DFT results

crystal	symmetry	theory	result	experimental value
PbGeSiO₆	No. 3	r²SCAN	ΔH_f -1.74 eV per atom	-
NiPt	No. 166	GGA-PBE	average DOS within approximately ±0.2 eV of the Fermi level 1.538 states/eV per atom; Fermi velocity averaged over the Fermi surface 3.182 10⁵ m/s; degree of spin polarisation around E_F -67.05 %; maximum spin magnetic moment on a single atom 0.792 μ_B	Ni0.5Pt0.5 (alloy, Fm-3m): ordered moment = 0.28 μB (for Ni, magnetic diffuse neutron scattering)